formula; space group; case; functional; remark; result; observed
Ga4Te3Se; P3m1; at 4.5 GPa; HSE06+D3(BJ); -; computed minimum direct band gap 1.095 eV; -
chalcopyrite CuGaS2; I-42d; -; r2SCAN meta-GGA; -; volume per atom 18.6 Å³ per atom; volume = 18.72 Å³/atom (diffraction)
ScRbO2; P63/mmc, #194; at 3 GPa; HSE06 hybrid DFT; without LO-TO splitting; highest phonon wavenumber at q = 0 (without LO–TO splitting) 624 cm^-1; -
Cd4MgZnSe5Te; Cm; -1% biaxial strain in the (001) plane; HSE06 hybrid DFT; -; computed energy band gap 1.64 eV; -
CsPb2F5; I4/mmm; +1.6% uniaxial strain along [100], other dimensions held; r2SCAN meta-GGA; -; "mean NN distance 2.456 angstrom; minimum distance from Pb to its nearest neighbors 2.309 angstrom; longest Pb–neighbour distance in the first coordination sphere 2.429 angstrom"; -
AgPdMg4; P4/mmm, #123; -; r2SCAN meta-GGA; -; "near-Fermi-level density of states (DOS, window half-width ≈ 0.2 eV) 0.329 states/eV per atom; Drude ħω_p (rms average over x, y and z) 7.367 eV; basal-plane Drude plasma energy ħω_p 7.436 eV; Drude plasma frequency for light polarized along c 7.227 eV; orientationally averaged ρλ figure of merit 10.38 10⁻¹⁶ Ω m²; in-plane ρ_0 × λ (⊥ c) 9.949 10⁻¹⁶ Ω m²"; -
Al2GaN2P; P3m1, #156; -; DFT (PBEsol); -; resistivity ρ at 300 K 43.4 μΩ·cm; -
Cd6MgSe5Te2; R3m, #160; -; MACE-MPA-0 (machine-learned potential); -; "isotropic shear modulus μ (Hill approximation) 13.01 GPa; Young's modulus (Voigt–Reuss–Hill average) 34.99 GPa; elastic modulus C11 59.52 GPa; elastic modulus C12 29.32 GPa; elastic modulus C13 24.37 GPa; elastic modulus C33 63.87 GPa"; -
VHf3P4; P3m1, #156; -; DFT (PBEsol); -; K_0 154 GPa; -
RuTi4; I4/m, #87; -; optPBE-vdW; -; volume per atom 16.1 Å³ per atom; -
LiNbO3-type PbZnO3; R3c, #161; -; DFT-LDA; -; volume per atom 11.9 Å³ per atom; -
L12 Pd3Pt; Pm-3m, #221; -2% equibiaxial strain in (001); DFT (PBEsol); -; volume per atom 14.4 Å³ per atom; -